DFT results

| compound | symmetry | experimental value | functional | bulk modulus [GPa] |
|---|---|---|---|---|
| ordered InSe0.75S0.25 | R3m, rhombohedral | - | MACE-MPA-0+D3(BJ) (machine-learned potential) | 30 |
| Zr2CN | P4/mmm, tetragonal | - | MACE-MPA-0 (machine-learned potential) | 256 |
| zinc-blende Si0.5Ge0.5 | - | - | PBEsol | 77 |
| B4PN3 | Cm, monoclinic | - | GFN1-xTB (tight binding) | 287 |
| BiSbSe2Te | R3m, rhombohedral | BiSbSe2Te (alloy, R-3m): bulk modulus 46.5 GPa (high-pressure X-ray diffraction) | LDA | 47 |
| Y2Al3SnSi | Cm | - | PET-OMAD-S (machine-learned potential) | 76 |
| Pt2Si | I4/mmm | - | PBE | 205 |
| ordered GaSb0.25P0.75 | P-43m, cubic | - | PBEsol | 73 |
| Ga2AlInO6 | R3 | - | PBE+D3 | 188 |
| Ru3Rh | Pm-3m, cubic | - | r2SCAN | 323 |
| TaWGe2Si2 | C2/m, monoclinic | - | PBE | 178 |
| Ba4SeS3 | Pm-3m | - | PET-OMat-S (machine-learned potential) | 40 |
| PdNiSi2 | Pmm2, orthorhombic | - | PBEsol | 178 |
| ordered Ga0.6Al0.4P0.2Sb0.6As0.2 | Cm, monoclinic | - | PET-OMat-S (machine-learned potential) | 54 |
| Fe3Cu | Pm-3m | - | EAM (force field) | 111 |
| TaNbC | P3m1, trigonal | - | r2SCAN | 252 |
| ordered Na0.25Li0.75NbO3 | R3, rhombohedral | - | SevenNet-l3i5 (machine-learned potential) | 94 |
| YInGa4Al2N8 | Cm, monoclinic | - | MACE-MPA-0 (machine-learned potential) | 142 |
| Bi2Sb4Se3Te6 | C2/m, monoclinic | - | PET-OMat-S+D3(BJ) (machine-learned potential) | 28 |
| TiWNi4 | C2/m | - | PET-OMat-S (machine-learned potential) | 204 |
| Sr3AsBr3 | Pm-3m, cubic | - | r2SCAN | 32 |
| MgZn4CdO6 | Cm, monoclinic | - | SevenNet-0 (machine-learned potential) | 123 |
| Na3AsSe4 | P-421c, tetragonal | - | PBEsol | 22 |
| Ge7C | P-43m, cubic | - | PBE | 74 |